| Compound | Space group | Case | Theory | Remark | Result | measured |
|---|---|---|---|---|---|---|
| P6 Y1 | No. 221 | - | r²SCAN | - | E_f 0.97 eV per atom | - |
| N2 Sr1 Zn2 | No. 164 | - | HSE06@PBE | - | theoretical Eg (direct) 1.784 eV | band gap = 1.6 eV (powder) |
| high-pressure rhombohedral KO₃Cl | - | - | WC | - | effective mass of electrons 1.07 m_e | - |
| Mo1 Ta1 | No. 129 | - | GGA-PBEsol | - | ρ(300 K) 5.1 μΩ cm | - |
| 2H-ZnS | - | input structure: wurtzite (B4) | GGA-PBE | - | energy difference ΔE with respect to the zincblende phase 2.84 meV/atom | - |
| Zr2P2S | P-3m1 | - | r²SCAN | - | E_f -1.08 eV per atom | - |
| Hf1 N4 Nb2 Zr1 | No. 187 | - | GGA-PBEsol | - | frequency of the lowest Γ-point optical mode (negative values denote imaginary frequencies) 91.76 cm^-1; ρph(300 K) in the ab plane 34.60 μΩ cm; phonon-limited resistivity along the c axis at 300 K 17.91 μΩ cm; electron-phonon coupling constant λ 0.453; electronic MFP λe (T = 300 K) 5.679 nm | - |
| Ga2 V1 | No. 191 | - | GGA-PBEsol | without LO-TO splitting | highest phonon wavenumber at q = 0 (without LO–TO splitting) 233 cm^-1 | - |